{"formula": "InGaN2", "sg": "Cm", "case": "Ge substituting for Ga (site 1 of 3), 1 in 9", "xc": "PBE", "substitutional energy [eV]": 0.94}
{"formula": "hexagonal GaTe", "sg": "P63/mmc", "case": "sheet, 2 layers", "xc": "PBE+D3(BJ)", "mean nearest-neighbour distance [angstrom]": 2.564, "thickness excluding van der Waals radii [angstrom]": 13.36, "average spacing between neighboring layers [angstrom]": 8.352}
{"formula": "(11-20)-oriented hexagonal Ag2GaSn surface", "sg": "No. 187", "case": "film 4.8 angstroms in thickness", "xc": "r²SCAN", "N(E) within ~0.2 eV of EF [states/eV per atom]": 0.415}
{"formula": "Sn2Si4C5Ge", "sg": "P3m1", "case": "neutral H interstitial, 36-atom cell", "xc": "SCAN", "N(E) within ~0.4 eV of EF [states/eV per atom]": 0.073}
{"formula": "orthorhombic HfWO5", "sg": "No. 26", "case": "neutral interstitial Li atom, vs. pure elements, 28 atoms/cell", "xc": "LDA", "remark": "doubtful: it includes the strain energy of another functional's geometry", "defect formation enthalpy ΔHf [eV]": -1.16}
{"formula": "TiNi2Al", "sg": "Fm-3m", "case": "(110) surface, 4.2 Å film", "xc": "r²SCAN", "N(E) within ~0.2 eV of EF [states/eV per atom]": 1.047}
{"formula": "(100)-oriented orthorhombic Si3C2Ge surface", "sg": "No. 44", "case": "film 8.0 angstroms in thickness", "xc": "r²SCAN", "remark": "doubtful: it includes the strain energy of another functional's geometry", "surface energy [J m⁻²]": 1.54}
{"formula": "rhombohedral Pb4S3Se", "sg": "No. 166", "case": "Br-for-S substitution (site 2 of 2), on 1 of 12 sublattice sites", "xc": "MACE-MPA-0 (machine-learned potential)", "substitutional energy [eV]": -0.23}
{"formula": "α-cristobalite SiO2", "case": "neutral missing O atom, 24-atom simulation cell, Si-rich chemical potentials", "xc": "PBE", "defect formation enthalpy ΔHf [eV]": 0.85}
{"formula": "ScInN2", "sg": "R-3m", "case": "(11-20) surface, 8.1 Å film", "xc": "PBEsol", "mean nearest-neighbour distance [angstrom]": 2.170, "distance between the top and bottom atomic planes of the slab [angstrom]": 6.450, "shortest interatomic distance [angstrom]": 2.068}
{"formula": "orthorhombic In3GaAlP5", "sg": "No. 44", "xc": "PBEsol", "softest optical mode frequency at q = 0 (negative if unstable) [cm⁻¹]": 55.60}
{"formula": "NbP", "sg": "P-6m2", "case": "(11-20) surface, 4.9 Å film", "xc": "MS2", "remark": "doubtful: it includes the strain energy of another functional's geometry", "surface energy [J m⁻²]": 2.44}
{"formula": "β-Ge3N4", "sg": "No. 176", "case": "Se-for-N substitution (site 1 of 2), on 1 of 16 sublattice sites", "xc": "PBEsol", "theoretical widest gap in the density of states around EF [eV]": 0.655, "theoretical highest occupied to lowest unoccupied eigenvalue gap [eV]": 0.000}
{"formula": "(10-10)-oriented w-BN surface", "sg": "No. 186", "case": "film 11.0 angstroms in thickness", "xc": "r²SCAN", "E_vac − E_CBM [eV]": 2.28, "measured": "BN (cubic, F-43m): electron affinity -0.3 eV"}
{"formula": "rhombohedral NaAgTiWO6", "sg": "No. 146", "xc": "LDA+U", "remark": "doubtful", "direction-averaged hole mass mh (harmonic mean) [m_0]": 2.052, "ΔH_mix relative to Na2TiWO6 (R3) and Ag2TiWO6 (R3) [meV/atom]": -0.433}
{"formula": "(11-20)-oriented rhombohedral Pb3Si5 surface", "sg": "No. 160", "case": "film 10.7 angstroms in thickness", "xc": "PBE", "work function Φ [eV]": 4.45}
{"formula": "monoclinic Bi3SbTe6", "sg": "No. 6", "case": "2D sheet, 2L", "xc": "PBEsol+D3(BJ)", "E_vac − E_CBM [eV]": 4.48}
{"formula": "Zr2TiN3", "sg": "I4/mmm", "case": "(001) surface, 20.3 Å film", "xc": "PBE", "N(E) within ~0.2 eV of EF [states/eV per atom]": 0.363}
{"formula": "tetragonal HfZr3O8", "sg": "No. 115", "case": "neutral missing Hf atom, calculated in a cell of 48 atoms", "xc": "PBE", "theoretical widest gap in the density of states around EF [eV]": 3.384, "theoretical highest occupied to lowest unoccupied eigenvalue gap [eV]": 0.209}
{"formula": "skutterudite FeSb3", "xc": "r²SCAN", "N(E) within ~0.4 eV of EF [states/eV per atom]": 0.446, "spin polarisation near the Fermi level [%]": -78.77, "maximum site-projected spin moment [μB]": 1.280}
{"formula": "trigonal ScGe2SbTe5", "sg": "No. 156", "case": "Hf-for-Sc substitution, on 1 of 4 sublattice sites", "xc": "rev-vdW-DF2", "theoretical widest gap in the density of states around EF [eV]": 0.390, "theoretical highest occupied to lowest unoccupied eigenvalue gap [eV]": 0.000}
{"formula": "ZrVN2", "sg": "R-3m", "case": "(10-10) surface, 5.4 Å film", "xc": "LDA", "work function Φ [eV]": 3.59}
{"formula": "PdNiGeSi", "case": "(010)-cut slab, about 12 Å thick, orientation given in the ordered crystal's axes, with vanadium in place of the outermost germanium", "xc": "PBE", "work function Φ [eV]": 3.81}
{"formula": "α-Li2O", "xc": "HSE06+D3(BJ)-ATM", "theoretical band gap [eV]": 6.57, "measured": "optical gap 6.6 eV (optical absorption)"}